Simulation summary

B₅₄Ca₇F₈Li₈Rb₂ in No. 99 by r2SCAN+rVV10 => volume per atom 10.2 A^3/atom
Mg₅Se₃ in No. 63 by r2SCAN+rVV10 => volume per atom 21.1 A^3/atom
Sc(AsF6)F2 in C2/c by r2SCAN+rVV10 => volume per atom 15.1 A^3/atom
alpha-cobalt pyrophosphate in No. 14 by r2SCAN+U => volume per atom 11.1 A^3/atom [experiment: Co2P2O7 (C2/m): volume = 11.36 Å³/atom (298 K, diffraction)]
As₄CrV₃Zr₄ in No. 47 by r²SCAN => volume per atom 16.9 A^3/atom
FK₃O₈Ta₂Tc in No. 63 by r²SCAN => volume per atom 13.0 A^3/atom
VZnZr in No. 99 by r²SCAN => volume per atom 16.7 A^3/atom
Al₂As₄Ga₂SZn in No. 160 by HSE => volume per atom 22.4 A^3/atom
Fe₂O₉Tc₂Zn₂ in No. 165 by r²SCAN => volume per atom 10.5 A^3/atom
BeHgO₂ in No. 66 by r2SCAN+rVV10 => volume per atom 16.2 A^3/atom
Ba₂O₆PtSi in No. 15 by r²SCAN => volume per atom 16.1 A^3/atom
PtSe₄W in No. 132 by r2SCAN+rVV10 => volume per atom 29.1 A^3/atom
MoO₆SiSr in No. 13 by r²SCAN => volume per atom 14.3 A^3/atom
Li₂Lu₃Si₃ in No. 63 by r²SCAN => volume per atom 19.0 A^3/atom
La2O3 in R-3m by r²SCAN => volume per atom 19.5 A^3/atom [experiment: La2O3 (Ia-3): volume = 18.62 Å³/atom (diffraction)]
GaN₃Zn₃ in No. 194 by r²SCAN => volume per atom 12.4 A^3/atom
CoS (cobalt(II) sulfide) in No. 160, spin-paired calculation by r2SCAN+rVV10 => volume per atom 12.9 A^3/atom [experiment: CoS (P63/mmc): volume = 12.66 Å³/atom (diffraction)]
ZnCo2S4 in Fd-3m by r²SCAN => volume per atom 15.7 A^3/atom
Sr2WO4S in P4/mbm by r²SCAN => volume per atom 16.2 A^3/atom
BiCu in No. 14 by LDA => volume per atom 22.4 A^3/atom
Cu₃Mg₂O₆Os in No. 12 by r2SCAN+U => volume per atom 11.6 A^3/atom
BiZn₃ in No. 221 by r2SCAN+rVV10 => volume per atom 19.3 A^3/atom
IrV2O6 in P42/mnm by r2SCAN+U => volume per atom 10.2 A^3/atom
CoGeSr in No. 109 by r²SCAN => volume per atom 22.8 A^3/atom
GaNi₂Ta₃ in No. 12 by r²SCAN => volume per atom 14.5 A^3/atom
BePtSe₃ in No. 156 by r2SCAN+rVV10 => volume per atom 19.7 A^3/atom
Au3P2 in Cmcm, no spin by r2SCAN+rVV10 => volume per atom 19.6 A^3/atom
N₂O₇Ru in No. 12 by r2SCAN+rVV10 => volume per atom 12.8 A^3/atom
B₃Cr₅ in No. 140 by r²SCAN => volume per atom 9.0 A^3/atom [experiment: volume = 9.91 Å³/atom (diffraction)]
CuI₅P in No. 143 by HSE06+D3 => volume per atom 35.5 A^3/atom
K₂Mg₃O₄ in No. 72 by r2SCAN+U => volume per atom 15.3 A^3/atom
Bi₂IrTe₆V in No. 2 by r2SCAN+rVV10 => volume per atom 29.5 A^3/atom